Compound & Space group & Case & Method & Result & experimental value \\
\hline
wurtzite-derived Mg$_2$PN$_3$ & - & - & r²SCAN & cell volume per atom 11 Å³/atom & volume 10.87 Å³/atom (diffraction) \\
tetragonal Nb$_4$N$_5$ & I4/m & compare: mixture & BEEF-vdW against the same mixture relaxed again & ΔE vs. competing-phase mixture (BEEF-vdW) 24 meV/atom & - \\
orthorhombic Ba$_2$CdTe$_3$ & Pnma & - & HSE & calculated band-gap energy 2.2 eV & - \\
rhombohedral CdInSbTe & R3m & - & HSE & calculated band-gap energy 0.8 eV & - \\